First-principles data

trigonal ordered InTe$_{0.5}$Se$_{0.25}$S$_{0.25}$ (space group P3m1, No. 156) was studied in PBEsol+D3, where its average volume per atom equals 31.3 A^3/atom.
Within MACE-MPA-0 (machine-learned potential), In3PAs2 (space group I-4m2) is found to have an average volume per atom of 28.6 A^3/atom.
Within SevenNet-l3i5 (machine-learned potential), Ba2LaAg3O6 (space group P4/mmm) is found to have an average volume per atom of 18.3 A^3/atom.
Within DFT-PBEsol, Y2InGaO6 (space group P-6m2) (at 4 GPa) is found to have an average volume per atom of 12.9 A^3/atom.
Within PET-OMat-S (machine-learned potential), monoclinic trivanadium tetrasulfide (space group C2/m, No. 12) is found to have an average volume per atom of 15.5 A^3/atom. As measured, it has a volume of 15.62 Å³/atom (diffraction).
Within DFT-PBE, TaNb3N4 (space group P-6m2) (+0.8% uniaxial strain along [11-20]) is found to have an average volume per atom of 10.8 A^3/atom.
Within DFT-r2SCAN, cubic elemental iron (space group Fm$\bar{3}$m, No. 225) (remark: doubtful) is found to have an average volume per atom of 10.1 A^3/atom. In the lab, it shows a volume of 11.58 Å³/atom (diffraction).
cubic Ba$_{2}$BiTaO$_{6}$ (space group Fm$\bar{3}$m, No. 225) was studied in r2SCAN+D3(BJ)-ATM, where its average volume per atom equals 15.8 A^3/atom.
Within MACE-MPA-0 (machine-learned potential), one-dimensional long-period superstructure PdCu$_{3}$ (space group P4/mmm, No. 123) is found to have an average volume per atom of 12.9 A^3/atom. In experiments on PdCu3 (P4mm), the volume is 12.61 Å³/atom (diffraction).
rhombohedral ScBi$_{2}$TiO$_{6}$ (space group R3, No. 146) (-4.5% biaxial strain parallel to (0001)) was studied in DFT-PBE, where its average volume per atom equals 13.1 A^3/atom.
rhombohedral ordered Cd$_{0.4}$Zn$_{0.6}$S$_{0.8}$Se$_{0.2}$ (space group R3m, No. 160) was studied in DFT-PBE, where its average volume per atom equals 23.2 A^3/atom.
Within CHGNet 0.3.0 (machine-learned potential), calcite-type lutetium orthoborate (+2% biaxial strain parallel to (0001)) is found to have an average volume per atom of 11.5 A^3/atom. Experiment gives unstrained LuBO3 (R-3c) a volume of 11.31 Å³/atom (diffraction).